| Compound | Space group | System | Theory | V/N [Å³ per atom] | measured |
|---|---|---|---|---|---|
| CsPbSb | No. 186 | - | PBEsol | 41.9 | - |
| CuZnGaSe3 | No. 8 | - | r2SCAN | 22.2 | - |
| K2NaCaF6 | No. 225 | external pressure of 6 GPa | HSE06 | 15.2 | - |
| CaBi2HfO6 | No. 146 | -1.2% (0001) biaxial strain | HSE06 | 15.0 | - |
| Sc2AlGaN4 | No. 12 | +1.2% (001) biaxial strain | r2SCAN | 10.2 | - |
| Sn2Ge4SeTe5 | P3m1 | - | r2SCAN | 28.9 | - |
| VGeP | No. 107 | - | HSE06 | 13.1 | - |
| ordered Hf0.75Zr0.25S2 | No. 6 | - | PET-MAD-S 1.6+D3(BJ) (machine-learned potential) | 22.6 | - |
| LaCN2I | No. 11 | - | PET-OMat-S (machine-learned potential) | 18.8 | - |
| VCo2Zn | P4/mmm | - | r2SCAN | 11.5 | - |
| Li2MgZnN2 | R3m | - | optB88-vdW | 10.3 | - |
| NaCl-type NaBr | - | - | rev-vdW-DF2 | 26.3 | volume 26.64 Å³/atom (diffraction) |
| AgSbSn2 | No. 123 | - | r2SCAN | 24.5 | - |
| BaZnSn | No. 194 | - | r2SCAN+SOC | 31.7 | volume 31.37 Å³/atom (diffraction) |
| InN | No. 216 | uniaxial [111] strain of -2.4% | LDA | 15.0 | unstrained InN (P63mc): volume 15.39 Å³/atom (diffraction) |
| PdGe | P213 | at 5 GPa | r2SCAN | 15.2 | PdGe (Pnma) at ambient pressure: volume 15.75 Å³/atom (diffraction) |
| Ta2PtPd | No. 65 | +1.5% (001) biaxial strain | optB88-vdW | 16.7 | - |
| TaRh2B4 | No. 71 | - | HISS | 9.3 | - |
| Ta4W | No. 166 | uniaxial [11-20] strain of -4.5% | rev-vdW-DF2 | 17.3 | - |
| LaIrGa3 | No. 107 | - | HSE06 | 20.0 | - |
| ZnNbF6 | No. 149 | - | r2SCAN+rVV10 | 12.5 | - |
| Ba2SSe | R-3m | -1.6% uniaxial strain along [0001] | HSE06 | 34.4 | - |
| InAlPSb | No. 25 | -1% (001) biaxial strain | r2SCAN | 27.0 | - |
| CaZnO2 | P3121 | - | PBEsol | 13.6 | - |